compound & symmetry & case & theory & atomic volume [Å³ per atom] & measured \\
\hline
Sr3Ca3SeTeS4 & C2 & - & GGA-PBEsol & 26.5 & - \\
Ga$_3$AlAs$_3$Sb & #160 & (0001) in-plane biaxial strain of +1.2% & N12 & 24.4 & - \\
InGaB$_2$As$_4$ & #1 & (001) in-plane biaxial strain of +0.75% & r²SCAN & 19.3 & - \\
Mo$_2$P$_3$ & #12 & - & r²SCAN & 15.5 & - \\
Cs$_2$LiTiCl$_6$ & #164 & - & HSE & 28.9 & - \\
tetragonal SrMoO$_4$ & - & at 12 GPa & GGA-PBEsol & 12.7 & SrMoO4 (I41/a) at ambient pressure: volume 14.59 Å³/atom (diffraction) \\
MgTi$_2$O$_4$ & #63 & (001) in-plane biaxial strain of -1.5% & GGA-PBEsol & 9.5 & - \\
Sc$_4$RhCo$_2$Zn & #166 & - & PET-OMat-S (machine-learned potential) & 16.5 & - \\
W$_3$Ti$_2$Si$_2$C$_7$ & #160 & uniaxial strain ∥ [0001]: +2% & PET-OMat-S (machine-learned potential) & 12.4 & - \\
C$_6$H$_{18}$Cr$_2$N$_{12}$ & #148 & uniaxial strain ∥ [1-100]: -1.6% & r²SCAN+rVV10 & 9.9 & - \\
TiRu$_4$NiAl$_2$ & #166 & - & SevenNet-l3i5 (machine-learned potential) & 13.6 & - \\
In4Hf2GeO12 & P1 & - & r²SCAN & 11.9 & - \\
Pd$_3$Ag$_2$ & #123 & (001) in-plane biaxial strain of +2% & PET-OMat-S (machine-learned potential) & 16.4 & - \\
HfPt2Al & Fm-3m & - & PET-OMAD-S (machine-learned potential) & 16.3 & - \\
YCoGe & #194 & - & DFT-LDA & 16.9 & - \\
HfRh$_4$Zn$_2$Si & #123 & - & HSE & 13.9 & - \\
InAl$_4$P$_2$As$_3$ & #44 & - & SCAN & 22.7 & - \\
RuCo$_2$AgCu$_4$ & #166 & - & GGA-PBEsol & 12.2 & - \\
Cd$_7$BeS$_7$Se & #160 & - & GGA-PBEsol & 23.8 & - \\
In$_2$Al$_5$GaTe$_4$S$_4$ & #8 & (100) in-plane biaxial strain of +3.6% & PET-OMAD-S+D3(BJ) (machine-learned potential) & 25.3 & - \\
C12H8AuN5O3 & C2 & +1.5% biaxial strain in the (001) plane & r²SCAN+D4+SOC & 11.5 & - \\
RuGa$_2$ & #70 & - & r²SCAN & 14.0 & - \\
CdZn$_6$Se$_7$ & #160 & - & HSE & 23.9 & - \\
Ag$_2$CuIn$_4$ & #12 & at 2 GPa & r²SCAN & 20.6 & - \\